First-principles data

PBEsol predicts that LiSr2AuO4 [P4/mmm] has a calculated direct band gap of 1.303 eV.

HSE06 gives LiKO [R3m] a calculated direct band gap of 3.401 eV.

rSCAN gives CaPbTe2 [R-3m] a calculated direct band gap of 1.862 eV.

HSE06 gives AgPS [Pnma] (at 1.5 GPa) a calculated direct band gap of 1.026 eV.

HISS predicts that Ga2Al2As3Sb [C2] (-1% biaxial strain in the (001) plane) has a calculated direct band gap of 1.861 eV, a strain energy per atom of 2.187 meV per atom and a half-trace of the in-plane stress tensor (compression negative) of -1.478 GPa.

M06-HF gives Ga2NP [Pmc2_1] (on the lattice of Al2NP) a calculated direct band gap of 6.521 eV.

DD-PBE0 predicts that AlSiCN [P3m1] (at 8 GPa) has a calculated direct band gap of 5.845 eV.

PBEsol gives NaIrS2 [P63/mmc] a calculated direct band gap of 0.902 eV.

HSE06 gives Ag2CdSiTe4 [I-42m] a calculated direct band gap of 1.077 eV.

PBE0 predicts that Zn4InGaO7 [P6_3/mmc] (-1.2% biaxial strain in the (11-20) plane) has a calculated direct band gap of 3.519 eV.

r²SCAN0 predicts that InBiO4 [P2/c] has a calculated direct band gap of 2.106 eV.

PBEsol gives Zn7Se2Te5 [R3m] a calculated direct band gap of 0.560 eV.

B3PW91 predicts that K2AgSb [Cmcm] (-0.75% uniaxial strain along [100]) has a calculated direct band gap of 2.389 eV, a strain energy per atom of 0.237 meV per atom and a uniaxial tensile stress (negative in compression) of -0.270 GPa.

B1WC predicts that CdBe3STe3 [R3m] has a calculated direct band gap of 2.476 eV.

HSEsol+SOC gives Al4NAs2Sb [I-4] (on the lattice of Ga4NAs2Sb) a calculated direct band gap of 0.640 eV.

PBEsol predicts that CdBi2PbO6 [R3] has a calculated direct band gap of 1.776 eV.

PBEsol gives ordered Mg0.5Zn0.5O [P3m1] a calculated direct band gap of 1.692 eV. In the lab, Mg0.5Zn0.5O (alloy, P63mc) shows a band gap of 4.5 eV (film).

EV93 predicts that CuBC4N4 [P-43m] (-4.5% uniaxial strain along [001]) has a calculated direct band gap of 3.285 eV.

DD-r²SCANH+SOC gives BeMg3SeTeS2 [Cm] (+0.8% uniaxial strain along [010]) a calculated direct band gap of 4.135 eV.

revM11 predicts that Al3NAs2 [I-4m2] has a calculated direct band gap of 5.679 eV.

LDA predicts that GaCl2I [P-1] (at 1 GPa) has a calculated direct band gap of 3.073 eV.

AM05 predicts that SnPb2SSe2 [P-3m1] (remark: doubtful: the gap is so narrow that the bands may be crossed or inverted) has a calculated direct band gap of 0.045 eV.

HSE06 predicts that CsLiAuBi [Ama2] has a calculated direct band gap of 0.590 eV.

PBEsol gives SnZn4S5 [Imm2] a calculated direct band gap of 0.900 eV.